[r²SCAN] Zn₂CdMgO₄ (I4̄2m): atomic volume = 13 A^3/atom
[HSE06] CuLiF₂ (R3̄m): atomic volume = 11 A^3/atom
[r²SCAN+rVV10] NaMnCl4 (P2/c): atomic volume = 23 A^3/atom
[vdW-DF-cx] SrZn2Sb2 (P-3m1): atomic volume = 27 A^3/atom; vs experiment: volume = 27.06 Å³/atom (diffraction)
[r²SCAN+rVV10] Ga₂Mg₂SrN₄ (Cm): atomic volume = 13 A^3/atom
[r²SCAN] Al₈Mo₃ (C2/m): atomic volume = 15 A^3/atom
[r²SCAN] ThRbF₅ (C2/c): atomic volume = 18 A^3/atom
[r²SCAN+rVV10] CrTeBr (Pmmn): atomic volume = 26 A^3/atom
[r²SCAN] Cu2SnO3 (Cmc21): atomic volume = 14 A^3/atom
[r²SCAN+rVV10] Li₃SbO₄ (P2/c): atomic volume = 9 A^3/atom; vs experiment: volume = 9.49 Å³/atom (293 K, diffraction)
[r²SCANh] Ga₂BeTe₄ (I4̄): atomic volume = 29 A^3/atom
[revTPSS] Al₂Co₃Fe (P4/mmm): atomic volume = 11 A^3/atom